1. K3SbS4 in I-43m, #217: r2SCAN+rVV10 heat of formation -1.1 eV/atom
2. stannite-type Cu2CdSiTe4: DFT (r2SCAN) heat of formation -0.2 eV/atom
3. CoNiSi in Pnma, #62: DFT (r2SCAN) heat of formation -0.4 eV/atom
4. Li2MgH4 in Pbam, #55: r2SCAN+rVV10 heat of formation -0.4 eV/atom
5. orthorhombic TmCrO3: r2SCAN+U heat of formation -3.3 eV/atom
6. NaYSe2 in R-3m, #166: DFT (r2SCAN) heat of formation -2.0 eV/atom
7. SrCuO2(O2) in P-1, #2: r2SCAN+U heat of formation -1.3 eV/atom
8. Y3Rh2Cu in P-3m1: DFT (r2SCAN) heat of formation -0.7 eV/atom
9. Nb2NiSi2 in P4/mbm, #127: DFT (r2SCAN) heat of formation -0.6 eV/atom
10. Zn3BeSe4 in P-43m: hybrid DFT (HSE06) heat of formation -0.9 eV/atom
11. Sr2Mn2O5 in Pbam, #55: DFT (r2SCAN) heat of formation -2.6 eV/atom
12. BaCa3Ti4O12 in P4/mmm: r2SCANh heat of formation -3.4 eV/atom
13. Nd3PS3 in R3c, #161: DFT (r2SCAN) heat of formation -2.2 eV/atom
14. InAsO3 in R3m: PBE0 heat of formation -1.4 eV/atom
15. RbB6 in Pm-3m, #221: DFT (r2SCAN) heat of formation 0.0 eV/atom
16. CaCd4In in P6/mmm: DFT (r2SCAN) heat of formation -0.2 eV/atom
17. half-Heusler MgPdSb: DFT (PBEsol) heat of formation -0.6 eV/atom
18. Fe6Ga5 in C2/m, #12: DFT (r2SCAN) heat of formation -0.1 eV/atom
19. LaBS3 in Pna2_1, #33: DFT (r2SCAN) heat of formation -1.6 eV/atom
20. α-Bi(SeO3)Cl: r2SCAN+rVV10 heat of formation -1.2 eV/atom
21. Y4GeTe3 in Cmmm, #65: r2SCAN+rVV10 heat of formation -1.5 eV/atom
22. Hf3AsN in Cmcm, #63: DFT (r2SCAN) heat of formation -1.3 eV/atom
23. LiMg3Ga3 in Cmcm, #63: DFT (r2SCAN) heat of formation -0.2 eV/atom
24. Sc2ZrCo in Cmcm, #63: DFT (r2SCAN) heat of formation -0.1 eV/atom
25. MgNiCu in Cmcm, #63: DFT (r2SCAN) heat of formation -0.1 eV/atom
26. PtIn6Ge2O9 in Fm-3m, #225: r2SCAN+rVV10 heat of formation -1.7 eV/atom
27. CaRu2Ge2 in I4/mmm: DFT (r2SCAN) heat of formation -0.6 eV/atom
28. Co2FeGa in Fm-3m: DFT (r2SCAN) heat of formation -0.3 eV/atom [measured: formation enthalpy -103.2 kJ/mol (powder, 298 K, high-temperature direct synthesis calorimetry)]
29. Zr5AgPb3 in P6_3/mcm, #193: DFT (r2SCAN) heat of formation -0.3 eV/atom
30. HgCd3O4 in Pmn2_1, #31: DFT (r2SCAN) heat of formation -0.9 eV/atom
31. SmMnSi in P4/nmm: r2SCAN+rVV10 heat of formation -0.6 eV/atom
32. Ce2CoSi2 in C2/m, #12: DFT (r2SCAN) heat of formation -0.6 eV/atom